Calculated properties

EAM (force field) run on Ni₇PtCoFe₃ (Pmmm, no. 47) finished: atomic volume = 11 Å³/atom
CHGNet 0.3.0 (machine-learned potential) run on CaSr₃Se₄ (Pm3̄m, no. 221), strained +2.25% in shear between [110] and [001] finished: strain energy = 0.425 meV atom⁻¹, shear component of the stress tensor = 0.198 GPa
r²SCAN run on Bi₆Sn₃Ce₂La (C2/m, no. 12), [010] axis strained by +3%, remaining dimensions unchanged finished: electronic DOS in a window of about ±0.4 eV centered on the Fermi energy = 1.454 states/eV per atom, strain energy = 6.086 meV atom⁻¹, uniaxial stress σ (positive in tension) = 2.047 GPa
r²SCAN run on SnAu₄Sc (F4̄3m, no. 216) finished: electronic DOS in a window of about ±0.2 eV centered on the Fermi energy = 0.516 states/eV per atom
HSE06 run on Sn₃CuAgAu₇ (Imm2, no. 44) finished: atomic volume = 19 Å³/atom
r²SCAN run on Ga₄Rh₂Zr₃ (P6̄, no. 174), at p = 8 GPa finished: lattice constant a = 6.836 Å, unit-cell parameter c = 3.636 Å, theoretical density = 8.557 g cm⁻³, mean NN distance = 2.610 Å, minimum distance from Zr to its nearest neighbors = 2.736 Å, first-shell Zr bond distance (max.) = 3.044 Å
r²SCAN run on MoPt2-type VPt2 (Immm) finished: electronic DOS in a window of about ±0.2 eV centered on the Fermi energy = 0.652 states/eV per atom, mean magnitude of the group velocity on the Fermi surface = 4.886 10⁵ m/s, G_Hill = 122.8 GPa, VRH Young's modulus = 319.9 GPa, Poisson's ratio (Voigt–Reuss–Hill average) = 0.302, isotropic aggregate VP = 5.055 km s⁻¹
HISS run on Zn₂PdAgTi₈ (I4/mmm, no. 139), [001] axis strained by +1%, remaining dimensions unchanged finished: electronic DOS in a window of about ±0.4 eV centered on the Fermi energy = 0.390 states/eV per atom
WC run on NiPt₄RuSi₄ (Amm2, no. 38), under uniaxial strain of +0.5% in the [100] direction finished: electronic DOS in a window of about ±0.2 eV centered on the Fermi energy = 0.483 states/eV per atom
rVV10 run on 6R-tantalum diselenide (R3m, no. 160), at p = 1.5 GPa finished: atomic volume = 22 Å³/atom [experimental value: TaSe2 (P63/mmc) at ambient pressure: volume = 21.58 Å³/atom (diffraction)]
LDA run on C₁₈H₈B₂N₄O₄ (P1̄, no. 2) (remark: doubtful) finished: electron band mass = 2.42 mₑ
r²SCAN run on In₄La₃Ge₂ (C2/m, no. 12), ε_biax = +3% in the (001) plane finished: lattice constant a = 12.63 Å, cell parameter along the b axis = 4.675 Å, unit-cell parameter c = 9.096 Å, theoretical density = 6.415 g cm⁻³, mean NN distance = 2.890 Å, minimum distance from In to its nearest neighbors = 2.721 Å